First-principles data

| Formula | Symmetry | System | Method | Remark | Result | experiment |
|---|---|---|---|---|---|---|
| SrTa4O11 | P6322 | Pd substituting for Ta (site 1 of 2), 1 in 8 | PBEsol | - | computed widest gap near the Fermi level 1.599 eV; computed gap between filled and empty levels 0.000 eV | - |
| CdAl$_{2}$Te$_{4}$ | P$\bar{4}$2m, No. 111 | neutral $\mathrm{v_{Al}}$ defect, 28 atoms per supercell | HSE06 | - | computed widest gap near the Fermi level 1.103 eV; computed gap between filled and empty levels 0.000 eV | - |
| tetragonal CaNO2Ta | I4/mcm | substitutional W on the Ta site (W(Ta)), substitution level 1/8 | DD-r2SCANH | doubtful: a missing or small moment may come from starting with too little spin, or none | computed widest gap near the Fermi level 1.692 eV; net spin moment of the cell 0.000 μB; largest spin moment on one atom 0.000 μB | undoped CaNO2Ta (alloy, Pnma): band gap 2.44 eV |
| Ga2PAs | P1 | neutral As interstitial, 32-atom cell | HSE06 | - | computed widest gap near the Fermi level 0.746 eV; computed gap between filled and empty levels 0.000 eV | undoped Ga2PAs (alloy, F-43m): band gap 2.0 eV (300 K) |